Simulation summary

- trigonal AlGaN₂ (space group #156), superlattice, 1/1 stacking: PBEsol mean atomic volume 10.9 A^3/atom
- tetragonal MgSc₂Sn (space group #123): r²SCAN Debye temperature ΘD from the average sound velocity 362.0 K
- orthorhombic BaPb₃Te₄ (space group #65): PBEsol lowest q = 0 optical phonon frequency ν_opt (minus sign if imaginary) 14.77 1/cm
- rhombohedral SrPtAl₂ (space group #166): HISS density of states within about 0.2 eV of the Fermi energy 0.534 states/eV per atom, mean Fermi speed 4.570 10⁵ m/s
- tetragonal WAg₂Cu (space group #123): LDA density of states within about 0.2 eV of the Fermi energy 0.562 states/eV per atom
- B2NP (space group P-4m2), -2% uniaxial strain along [001]: HSE06 calculated minimum direct band gap 1.383 eV
- orthorhombic LaTeCl (space group #59): HSE06+D3(BJ) calculated band-gap energy 2.59 eV
- orthorhombic Ta₂ZnAl (space group #38): r²SCAN cell parameter a 4.102 Å, unit-cell edge length b 2.987 Å, c lattice constant 10.58 Å, D_calc 11.64 g/cc, nearest-neighbor distance averaged over all atoms 2.622 Å, mean interatomic distance between zinc and its 11 nearest neighbouring atoms 2.788 Å
- rhombohedral Pb₂GeSn (space group #166): TM density of states within about 0.2 eV of the Fermi energy 0.196 states/eV per atom
- tetragonal CaYZn (space group #107): HSE06 second-order elastic constant C13 22.11 GPa, second-order elastic constant C33 61.63 GPa, second-order elastic constant C44 29.03 GPa, polycrystalline Poisson's ratio ν (Hill average) 0.202, polycrystalline longitudinal elastic wave velocity vl 4.389 km/s, aggregate shear-wave velocity VS 2.681 km/s
- Mg2Si (space group Fm-3m), +3% shear strain between [001] and [110]: v2-sregTM calculated minimum direct band gap 2.059 eV; vs experiment: unstrained Mg2Si (Fm-3m): smallest direct gap = 2.17 eV
- Ca3NF3 (space group Pm-3m): PBEsol second-order elastic constant C44 46.63 GPa, polycrystalline Poisson's ratio ν (Hill average) 0.220, polycrystalline longitudinal elastic wave velocity vl 7.260 km/s, aggregate shear-wave velocity VS 4.352 km/s, Debye temperature ΘD from the average sound velocity 575.9 K
- triclinic MgGaAlSeSTe₂ (space group #1): evGW@r2SCAN calculated band-gap energy 3.47 eV
- tetragonal CaRuSi₂ (space group #123): r²SCAN in-plane ρ0 × λ (⊥ c) 15.02 10⁻¹⁶ Ω m², ρλ figure of merit for c-axis transport 16.74 10⁻¹⁶ Ω m²
- CoPdSi (space group F-43m): r²SCAN mean atomic volume 13.6 A^3/atom
- tetragonal Cs₃AuI₂ (space group #139): N12 (remark: without LO-TO splitting) highest phonon wavenumber at q = 0 (without LO–TO splitting) 63 1/cm
- trigonal Be₆S₅O (space group #157), ε_biax = +0.8% in the (0001) plane: r2SCAN+D3(BJ) total energy per atom referenced to zero strain 1.384 meV/atom, average in-plane stress (tensile positive) 2.140 GPa
- orthorhombic La₂Au₄Zn₂GaSn (space group #21): HSE06 calculated band-gap energy 0.00 eV
- trigonal Hf₂TiS₆ (space group #164), +2% (0001) biaxial strain, out-of-plane dimension fixed: rVV10 (remark: without LO-TO splitting) highest phonon wavenumber at q = 0 (without LO–TO splitting) 317 1/cm
- tetragonal HfSnO₄ (space group #113): PET-OMat-S+D3(BJ) (machine-learned potential) mean atomic volume 12.5 A^3/atom
- monoclinic AlGa₂SbO₇ (space group #8): r²SCAN lowest q = 0 optical phonon frequency ν_opt (minus sign if imaginary) 32.39 1/cm, average ε∞ 3.634, long-wavelength index of refraction (isotropic average) 1.906
- Al3GaO4 (space group P1), -1.2% uniaxial strain along [001]: r²SCAN static k value 6.7
- tetragonal TiZnIn₂ (space group #123): r²SCAN D_calc 7.679 g/cc, nearest-neighbor distance averaged over all atoms 2.959 Å, cell parameter a 4.236 Å, c lattice constant 4.131 Å, average Ti-site bond length (12 nearest neighbors) 2.971 Å
- cubic VIr₃ (space group #221), under an applied pressure of 3 GPa: CHGNet 0.3.0 (machine-learned potential) (remark: without LO-TO splitting) highest phonon wavenumber at q = 0 (without LO–TO splitting) 176 1/cm
- Mg3BN3 (space group P4/mmm), started as P4/mmm: HSE06 electron effective mass 0.31 mₑ
- tetragonal Ni₃Pb (space group #139): PBEsol density of states within about 0.4 eV of the Fermi energy 0.988 states/eV per atom, highest phonon frequency at q = 0 for the cell used in the calculation 245.7 1/cm
- cubic PdCu₇ (space group #225): r²SCAN e-ph coupling constant 0.100, conduction-electron mean free path at 300 K 44.20 nm
- CrFeCoGaC (space group Pmmm): r²SCAN D_calc 7.499 g/cc, nearest-neighbor distance averaged over all atoms 2.051 Å, mean interatomic distance between cobalt and its 2 nearest neighbouring atoms 1.891 Å, mean interatomic distance between iron and its 2 nearest neighbouring atoms 1.883 Å
- BaSF (space group C2/m): PET-MAD-S 1.6 (machine-learned potential) mean atomic volume 22.7 A^3/atom; vs experiment: volume = 22.68 Å³/atom (293 K, diffraction)
- orthorhombic Ga₂AlB₂N₅ (space group #44): MS-PBEl (remark: doubtful: it includes the strain energy of another functional's geometry) heat of formation -0.64 eV per atom
- triclinic SrK₂SiS₃Se (space group #1): r²SCAN harmonic mean of the directional hole effective masses 1.423 mₑ
- tetragonal BaIn₄Ge₂Si (space group #123): PBEsol lowest q = 0 optical phonon frequency ν_opt (minus sign if imaginary) 30.74 1/cm